DFT results

Task: estimate the r2SCAN meta-GGA result for BaCu2O2 (#21).
Answer: atomic volume 19.6 Å³ per atom
In the lab, BaCu2O2 (I41/amd) shows a volume of 16.48 Å³/atom (diffraction).

Q: What does r2SCAN+rVV10 give for CuHg2AsSe4 (Cm)?
A: The atomic volume is 26.0 Å³ per atom.

Q: What does GGA-PBE give for Br4Fe2O (#1)?
A: The atomic volume is 42.0 Å³ per atom.

Task: estimate the r2SCAN meta-GGA result for MoRuSn4 (#125).
Answer: atomic volume 20.2 Å³ per atom

Task: estimate the r2SCAN meta-GGA result for FeRh4 (#87).
Answer: atomic volume 13.5 Å³ per atom

Q: What does r2SCAN meta-GGA give for Ag2O4V (#12)?
A: The atomic volume is 13.6 Å³ per atom.

Q: What does r2SCAN+rVV10 give for Zr2IBr3 (Pm)?
A: The atomic volume is 27.6 Å³ per atom.

Q: What does r2SCAN meta-GGA give for O4PdRh (#10)?
A: The atomic volume is 10.4 Å³ per atom.

Task: estimate the r2SCAN+D4 result for AlCOSc (#186).
Answer: atomic volume 11.5 Å³ per atom
In experiments on AlCOSc (R-3m), the volume is 11.55 Å³/atom (293 K, diffraction).

Q: What does r2SCAN meta-GGA give for Be3SeS2 (P3m1)?
A: The atomic volume is 15.3 Å³ per atom.

Q: What does r2SCAN meta-GGA give for MoF3 (Im-3)?
A: The atomic volume is 18.2 Å³ per atom.
Experimentally, MoF3 (Pm-3m) has a volume of 14.81 Å³/atom (diffraction).

Q: What does r2SCAN meta-GGA give for K4Nb4O17V2 (#156)?
A: The atomic volume is 14.6 Å³ per atom.

Task: estimate the r2SCAN meta-GGA result for K2PtS2 (#71).
Answer: atomic volume 24.2 Å³ per atom
Experiment gives K2PtS2 (Immm) a volume of 23.82 Å³/atom (diffraction).

Task: estimate the r2SCAN+rVV10 result for Cs2NaAgCl6 (Fm-3m).
Answer: atomic volume 28.0 Å³ per atom

Q: What does r2SCAN meta-GGA give for H4Li2Pt (#139)?
A: The atomic volume is 9.6 Å³ per atom.

Task: estimate the r2SCAN meta-GGA result for CLiNi3 (#221).
Answer: atomic volume 10.3 Å³ per atom